We ran DFT (r2SCAN) on Li3Sn in #225 and found that its calculated density is 3.27 g/cm^3, its decomposition energy (negative if stable) is 16 meV per atom, its crystal binding energy relative to isolated atoms is 2.41 eV/atom and its electronic density of states at the Fermi level N(E_F) is 0.32 per eV per atom.
When K3ZnGa8 in I-4m2 is calculated with DFT (PBEsol), the calculated density is 4.41 g/cm^3 and the electronic density of states at the Fermi level N(E_F) is 0.22 per eV per atom.
We ran DFT (r2SCAN) on BaAcGaSi3 in #156 and found that its ΔH_f is -0.56 eV/atom.
We ran DD-r2SCANH with spin-orbit coupling on Ba2YTaO6 in I4/m and found that its calculated band gap is 5.98 eV. In experiments on Ba2YTaO6 (Fm-3m), the band gap is 4.6 eV (powder, diffuse reflectance).
We ran DFT (r2SCAN) on CrMn12Ni3Si26 in #1 (remark: the magnetic order is undecided) and found that its net spin moment is 0.00 μB/atom.
When β-LiPb in Pm-3m is calculated with anisotropic Eliashberg theory in PBEsol, the T_c (aniso. Eliashberg) is 2.6 K.
We ran hybrid DFT (HSE06) on Na2LiScH6 in R3 and found that its calculated band gap is 3.73 eV.
When yttrium carbodiimide (Y2(CN2)3) in #12 is calculated with DFT (r2SCAN) (remark: without LO-TO splitting), the ω_max(Γ) is 2087 cm⁻¹.
When thallium antimony sulfide (TlSbS2) in #8 is calculated with DFT (r2SCAN), the net spin moment is 0.00 μB/atom.
When Th2GeN2Te2 in #166 is calculated with r2SCAN+rVV10, the ΔH_f is -1.43 eV/atom.
When TaSiAs in #129 is calculated with DFT (r2SCAN), the electrical resistivity at 300 K is 42.5 μΩ cm. In experiments on TaSiAs (P4/nmm), the resistivity is 398 μΩ cm (nanostructure, 725 nm, 300 K, four-terminal resistance).
We ran DFT (r2SCAN) on KMgBO3 in #198 and found that its ΔH_f is -2.63 eV/atom.